DFT results

SiN3Cl (P21/m)
functional: DFT (PBEsol)
theoretical density: 1.845 g/cm3
mean nearest-neighbour distance: 1.534 Å
cell parameter a: 5.671 Å
b: 3.176 Å
cell length c: 10.64 Å
angle β between the conventional lattice vectors a and c: 97.42 °

LiSrSb (P-6m2)
functional: r2SCAN meta-GGA
theoretical density: 4.151 g/cm3
mean nearest-neighbour distance: 2.982 Å
cell parameter a: 4.686 Å
cell length c: 4.551 Å
avg. NN distance at the Sb site (3 neighbors): 2.705 Å

Sr<sub>2</sub>SeS<sub>2</sub> (C2/m)
functional: r2SCAN meta-GGA
theoretical density: 3.869 g/cm3
mean nearest-neighbour distance: 2.745 Å
cell parameter a: 7.824 Å
b: 5.754 Å
cell length c: 6.154 Å
angle β between the conventional lattice vectors a and c: 99.49 °

PbCd<sub>2</sub>SeTe<sub>2</sub> (P3m1)
functional: r2SCAN+rVV10
theoretical density: 7.608 g/cm3
mean nearest-neighbour distance: 2.978 Å
cell parameter a: 4.289 Å
cell length c: 10.50 Å
mean distance between the Cd site and its first-shell neighbors: 2.975 Å

Sc<sub>6</sub>Ru<sub>2</sub>LiAg<sub>3</sub> (I4mm)
functional: r2SCAN meta-GGA
theoretical density: 5.935 g/cm3
mean nearest-neighbour distance: 2.848 Å
cell parameter a: 4.637 Å
cell length c: 20.88 Å
average distance from Ag to its 14 nearest neighbors: 3.137 Å
average distance from Li to its 14 nearest neighbors: 3.136 Å

RbLaIn<sub>2</sub>Cl<sub>6</sub> (R3)
functional: DFT (PBEsol)
theoretical density: 3.154 g/cm3
mean nearest-neighbour distance: 2.877 Å
cell parameter a: 7.853 Å
cell length c: 19.72 Å
avg. NN distance at the La site (6 neighbors): 2.777 Å

AuBiOTe (P4/nmm)
functional: r2SCAN meta-GGA
theoretical density: 10.83 g/cm3
mean nearest-neighbour distance: 2.629 Å
cell parameter a: 4.054 Å
cell length c: 10.25 Å
avg. NN distance at the Au site (8 neighbors): 2.893 Å

InAsO<sub>4</sub> (Cmcm)
functional: r2SCAN meta-GGA
theoretical density: 5.335 g/cm3
mean nearest-neighbour distance: 1.761 Å
cell parameter a: 5.603 Å
b: 8.198 Å
cell length c: 6.877 Å
avg. NN distance at the As site (4 neighbors): 1.700 Å

Lu2NSeF (C2/m)
functional: r2SCAN meta-GGA
theoretical density: 8.835 g/cm3
mean nearest-neighbour distance: 2.342 Å
cell parameter a: 12.52 Å
b: 3.744 Å
cell length c: 9.087 Å
angle β between the conventional lattice vectors a and c: 125.4 °

Ta2AgPt5 (P4/mmm)
functional: r2SCAN meta-GGA
theoretical density: 19.09 g/cm3
mean nearest-neighbour distance: 2.807 Å
cell parameter a: 3.976 Å
cell length c: 7.953 Å
avg. NN distance at the Pt site (12 neighbors): 2.812 Å

hexagonal Sc3In (P63/mmc)
functional: r2SCAN meta-GGA
theoretical density: 4.464 g/cm3
mean nearest-neighbour distance: 3.173 Å
cell parameter a: 6.438 Å
cell length c: 5.176 Å
avg. NN distance at the In site (12 neighbors): 3.196 Å
measured: density 4.38 g/cm³ (hexagonal), a = 6.421, c = 5.183 Å (diffraction)

HfHgTe2 (R-3m)
functional: r2SCAN meta-GGA
theoretical density: 6.994 g/cm3
mean nearest-neighbour distance: 3.104 Å
cell parameter a: 3.970 Å
cell length c: 33.10 Å
avg. NN distance at the Te site (3 neighbors): 2.882 Å